First-principles data

1. Sc2Se2O6ClF (space group Pm, No. 6): DFT (r2SCAN) (remark: doubtful: the cell and its end members may not have kept one structure) energy of mixing ΔE_mix (reference states: ScSeO3F and ScSeO3Cl, both in space group P-1) 52.74 meV atom⁻¹
2. cinnabar CdTe: DFT-LDA atomic volume 29.5 A^3/atom [experiment: CdTe (F-43m): volume 34.01 Å³/atom (diffraction)]
3. Rb2Ca2SbBi (space group P4mm, No. 99), uniaxial strain ε = +3% along [100]: hybrid DFT (HSE06) calculated min. direct gap 1.753 eV
4. Ga3AlNAs3 (space group Pmm2, No. 25): GFN1-xTB (tight binding) lowest zone-centre optic mode frequency (negative when imaginary) 51.13 1/cm
5. SrPtSb (space group P-6m2, No. 187): DFT (PBEsol) 300 K electron mean free path 5.703 nm
6. PtSi2 (space group Fm-3m, No. 225): HSE12s+SOC calculated band gap 0.00 eV
7. Ba3Ca3BiSb2H3 (space group R32, No. 155): SevenNet-0 (machine-learned potential) atomic volume 30.0 A^3/atom
8. TiVNb2O8 (space group Immm, No. 71): DFT (r2SCAN) density ρ 5.145 g cm⁻³, mean NN distance 1.983 angstrom, lattice parameter a 6.052 angstrom, b lattice parameter 6.587 angstrom, c-axis length 6.682 angstrom, average distance between V and its 6 nearest neighbours 2.029 angstrom
9. LiLaSTe (space group P3m1, No. 156): mBEEF heat of formation -1.86 eV/atom
10. AlBAs2 (space group R3m, No. 160), under an applied pressure of 15 GPa: DFT (PBEsol) (remark: without LO-TO splitting) ω_max(Γ) 722 1/cm
11. LiBSe2 (space group I-42d, No. 122), under an applied pressure of 1.5 GPa: DFT (r2SCAN) atomic volume 17.3 A^3/atom
12. LiYS2 (space group P4/mmm, No. 123): hybrid DFT (HSE06) calculated min. direct gap 1.375 eV
13. anatase TiO2, sheared by +3% between the [001] and [100] axes: Buckingham (force field) strain-induced change in total energy 0.813 meV atom⁻¹, shear stress 0.777 GPa
14. Ti2V3Mn (space group R-3m, No. 166): r²SCAN+rVV10 calculated band gap 0.00 eV
15. TiTaAgAl (space group Pmmm, No. 47): rMS-RPBEl calculated band gap 0.00 eV
16. K2PtSe2 (space group Immm): PET-MAD-S 1.6+D3(BJ) (machine-learned potential) atomic volume 26.3 A^3/atom
17. SrCoCu2O4 (space group P4/mmm, No. 123): SevenNet-l3i5 (machine-learned potential) (remark: doubtful: the cell and its end members may not have kept one structure) energy of mixing ΔE_mix (reference states: SrCu3O4 and SrCo3O4, both in space group P4/mmm) -43.14 meV atom⁻¹
18. YPdCd4 (space group F-43m): hybrid DFT (HSE06) atomic volume 21.5 A^3/atom
19. NbRuIrCo (space group Pmmm, No. 47), biaxial ε∥ = +0.8%, (001) plane: DFT (r2SCAN) atomic volume 13.9 A^3/atom
20. PtZnSi (space group P4/nmm, No. 129): optB86b-vdW heat of formation -0.42 eV/atom
21. Cd3Hg2Se5 (space group R3m, No. 160), +1% (10-10) biaxial strain, out-of-plane dimension fixed: PET-OMat-S (machine-learned potential) lowest zone-centre optic mode frequency (negative when imaginary) 18.56 1/cm
22. SrPdO3 (space group Cmcm): hybrid DFT (HSE06) calculated band gap 2.12 eV
23. MgLi2SnTe4 (space group I-4, No. 82), under an applied pressure of 3 GPa: hybrid DFT (HSE06) calculated min. direct gap 2.273 eV
24. TaOI2 (space group C2/m, No. 12): DFT (PBEsol) (remark: doubtful: it includes the strain energy of another functional's geometry) heat of formation -1.54 eV/atom